DFT results

In experiments on unstrained ZnS0.5Te0.5 (alloy), the band gap is 2.36 eV. GGA-PBEsol gives Zn2STe (space group P3m1) (biaxial ε_∥ = +3%, (0001) plane) a calculated band gap of 0.25 eV. GGA-PBEsol predicts that cubic LuH2 (biaxially strained by +2.25% in the (001) plane, cell otherwise fixed) has a resistivity times mean free path, ρλ (in the basal plane) of 14.02 10⁻¹⁶ Ω m², a resistivity times mean free path, ρλ (along c) of 14.47 10⁻¹⁶ Ω m², an energy relative to the unstrained cell of 6.977 meV/atom and a mean in-plane stress, positive in tension of 4.627 GPa. GGA-PBEsol predicts that beta-SrBr2 has a shear modulus (Hill average) of 11.35 GPa, a Young's modulus (Hill average) of 30.42 GPa, an elastic constant C11 of 63.05 GPa, an elastic constant C12 of 16.04 GPa and an elastic constant C44 of 6.64 GPa. As measured, unstrained PbSe (Fm-3m) has a zone-centre TO phonon of 5.4 meV (far-infrared reflection). PET-MAD-S 1.6 (machine-learned potential) predicts that rock-salt PbSe (space group Fm-3m) (biaxially strained by -2.4% in the (001) plane, cell otherwise fixed) (remark: without LO-TO splitting) has a top optical phonon of 74 cm⁻¹. In experiments on SnSe (Fm-3m), the volume is 27.27 Å³/atom (diffraction). PET-OMAD-S (machine-learned potential) predicts that rock-salt SnSe has a volume of 26.3 Å³ per atom. HSE predicts that TiGe (space group P63mc) (using the SnGe cell parameters) has a calculated smallest direct gap of 1.150 eV. PET-OMAD-S (machine-learned potential) predicts that FeB-type ZrSi (remark: without LO-TO splitting) has a top optical phonon of 391 cm⁻¹. Experiment gives CdF2 (Fm-3m) an electron mass of 0.4 m_e. DFT-LDA gives fluorite CdF2 (space group Fm-3m) a mean electron mass of 0.37 electron masses. When CaCd2Sb2 (P-3m1) is measured, the volume is 28.44 Å³/atom (diffraction). PBE+D3(BJ) predicts that CaCd2Sb2 (space group P-3m1) has a volume of 28.1 Å³ per atom. DFT-LDA gives NaInO2 (space group R-3m) (under uniaxial strain of +0.5% in the [0001] direction) (remark: doubtful) a hole mass (harmonic mean over directions) of 1.393 m_e. WC gives Mg2Si (space group Fm-3m) (under uniaxial strain of +3% in the [001] direction) an energy relative to the unstrained cell of 6.738 meV/atom and a uniaxial stress, positive in tension of 3.317 GPa. GGA-PBE predicts that Zr3MoN4 (space group P-6m2) has a calculated band gap of 0.00 eV. GFN1-xTB (tight binding) predicts that B3N2P (space group I-4m2) has a mean electron mass of 1.35 electron masses. GGA-PBE predicts that Ru2RhNi (space group P3m1) has an energy of formation of 0.04 eV per atom. GGA-PBEsol predicts that TiAgGa2 (space group I-4m2) has a resistivity times mean free path, ρλ (mean over directions) of 10.19 10⁻¹⁶ Ω m², a resistivity times mean free path, ρλ (in the basal plane) of 12.42 10⁻¹⁶ Ω m², a resistivity times mean free path, ρλ (along c) of 7.499 10⁻¹⁶ Ω m², a Poisson's ratio (Hill average) of 0.323, a longitudinal speed of sound in a polycrystal of 4.763 km/s and a transverse speed of sound in a polycrystal of 2.437 km/s. DFT-LDA gives RhCuAl2 (space group P4/mmm) an elastic constant C13 of 151.9 GPa, an elastic constant C33 of 218.0 GPa, an elastic constant C44 of 112.1 GPa, a Poisson's ratio (Hill average) of 0.314, a longitudinal speed of sound in a polycrystal of 6.204 km/s and a transverse speed of sound in a polycrystal of 3.229 km/s. In experiments on unstrained AlN (wurtzite, P63mc), the band gap is 6.2 eV (298 K). GW (G₀W₀@PBE) gives AlN (biaxially strained by -2.25% in the (0001) plane, cell otherwise fixed) a calculated smallest direct gap of 6.240 eV. PET-OMat-S (machine-learned potential) predicts that HfZr2CN2 (space group P-3m1) has a volume of 12.3 Å³ per atom. PET-OMat-S (machine-learned potential) gives hcp Y (space group P63/mmc) a lowest optical phonon at the zone centre (negative if imaginary) of 77.25 cm⁻¹. GGA-PBEsol gives HfWC (space group P3m1) a density of 15.04 g/cm³, a mean distance to the nearest neighbour of 2.171 Å, a lattice constant a of 3.093 Å, a lattice constant c of 4.989 Å and a mean distance from the Hf site to its 3 nearest neighbours of 2.237 Å. r2SCAN+D3(BJ) gives B2NP (space group Cm) (under uniaxial strain of +0.75% in the [010] direction) a volume of 9.6 Å³ per atom. Experiment gives unstrained GaP (F-43m) a hole mass of 0.5 m_e (mean value). AM05 gives GaP (biaxial ε_∥ = -1.6%, (001) plane) a hole mass (harmonic mean over directions) of 0.216 m_e, an energy relative to the unstrained cell of 4.990 meV/atom and a mean in-plane stress, positive in tension of -2.406 GPa. GGA-PBEsol gives TiSiC2 (space group R3m) (biaxial ε_∥ = +1%, (0001) plane) a lattice constant a of 3.205 Å, a lattice constant c of 15.92 Å, a density of 3.517 g/cm³, a mean distance to the nearest neighbour of 1.936 Å, a shortest distance from C to its first shell of neighbours of 1.903 Å and a longest distance from C to its first shell of neighbours of 2.066 Å. GGA-PBEsol predicts that HfPtSi (space group F-43m) has a bulk modulus of 175 GPa. GGA-PBEsol predicts that Ti2RuAl (space group P4/mmm) has a resistivity at 300 K of 63.0 μΩ cm. PET-MAD-S 1.6 (machine-learned potential) predicts that HfSiC2 (space group P-4m2) has a shear modulus (Hill average) of 61.86 GPa, a Young's modulus (Hill average) of 165.6 GPa, an elastic constant C11 of 307.1 GPa, an elastic constant C12 of 83.18 GPa, an elastic constant C13 of 140.8 GPa and an elastic constant C33 of 200.2 GPa. DFT-LDA gives VIr3 (space group Pm-3m) a density of states within about 0.2 eV of the Fermi level of 0.568 states/eV per atom and a mean Fermi velocity of 4.713 10⁵ m/s. GGA-PBEsol gives InAlN2 (space group R3m) an elastic constant C33 of 345.0 GPa, an elastic constant C44 of 61.20 GPa, a Poisson's ratio (Hill average) of 0.300, a Vickers hardness (empirical estimate) of 11.30 GPa, a longitudinal speed of sound in a polycrystal of 6.913 km/s and a transverse speed of sound in a polycrystal of 3.693 km/s. Measurements on LiF (Fm-3m) find a volume of 8.17 Å³/atom (diffraction). PET-OMAD-S (machine-learned potential) predicts that LiF has a volume of 8.0 Å³ per atom. PET-MAD-S 1.6 (machine-learned potential) predicts that B2 TiRu (space group Pm-3m) has a bulk modulus of 167 GPa. SevenNet-l3i5 (machine-learned potential) predicts that Ta3AlC (space group Pm-3m) (remark: without LO-TO splitting) has a top optical phonon of 542 cm⁻¹. Measurements on unstrained LiAl (Fd-3m) find a resistivity of 27 μΩ cm (295 K). GGA-PBEsol predicts that β-LiAl (space group Fd-3m) (+3% uniaxial strain along [111], other dimensions held) has a resistivity from phonons at 300 K (in the basal plane) of 33.09 μΩ cm, a resistivity from phonons at 300 K (along c) of 26.02 μΩ cm, an electron-phonon coupling constant λ of 0.276 and an electrons' mean free path at 300 K of 13.74 nm.